Simulation summary

At the SevenNet-0 (machine-learned potential) level, hexagonal LaCrO3 (P6_3/mmc, no. 194) shows a Hill shear modulus of 43.29 GPa, a Young's modulus E in the Hill approximation of 117.4 GPa and an energy difference ΔE with respect to the Pm-3m phase of 137.8 meV per atom.
At the optB88-vdW level, hcp Re (P6_3/mmc, no. 194) (at 10 GPa) shows a D(E) averaged from about 0.2 eV below to about 0.2 eV above EF of 0.854 states/eV per atom and an average band velocity magnitude at EF of 5.704 10⁵ m/s.
At the DFT (PBE) level, NaLiIr2O4 (P2/m) (+2.4% biaxial strain in the (010) plane) (remark: doubtful) shows an electron effective mass of 1.04 m_0.
At the DFT (r2SCAN) level, orthorhombic WZrN2 (Pmma, no. 51) shows a D(E) averaged from about 0.2 eV below to about 0.2 eV above EF of 0.277 states/eV per atom.
At the DFT (PBE) level, orthorhombic WVO4 (Pmma, no. 51) shows a longest W bond length in the first coordination shell of 1.992 Å.
According to DFT (PBEsol), Si (remark: without LO-TO splitting) has a highest phonon wavenumber at q = 0 (without LO–TO splitting) of 509 cm-1. When it is measured, the highest zone-centre phonon is 521 cm⁻¹ (at room temperature, by Raman spectroscopy).
At the DFT (PBEsol) level, hexagonal MgZnSe2 (P6_3mc, no. 186) shows a hole effective mass mh* harmonically averaged over directions of 0.309 m_0.
At the DFT (PBEsol) level, CoPdSi (P-62m) (spins ferromagnetic) shows a net magnetic moment μ of 0.15 μB per atom.
According to PET-OMat-S (machine-learned potential), orthorhombic W2MoO9 (Cmmm, no. 65) (+4.5% biaxial strain in the (001) plane) has a volume per atom of 16.8 Å³ per atom.
At the DFT (PBE) level, tetragonal CoNiZnSn (P4mm, no. 99) (+1.2% biaxial strain in the (001) plane) shows a D(E) averaged from about 0.2 eV below to about 0.2 eV above EF of 0.555 states/eV per atom, a spin polarisation in the vicinity of the Fermi level of 8.66 %, a maximum site-projected spin moment of 0.729 μ_B, a ΔE vs. the undeformed cell of 2.283 meV per atom and a half-trace of the in-plane stress tensor (compression negative) of 2.116 GPa.
According to DFT (r2SCAN), Cs4CdNi3F12 (R-3m) has a formation energy from the elements of -2.65 eV per atom.
At the DFT-LDA level, trigonal VReS3Se (P3m1, no. 156) shows a D(E) averaged from about 0.4 eV below to about 0.4 eV above EF of 0.730 states/eV per atom and a maximum site-projected spin moment of 0.001 μ_B.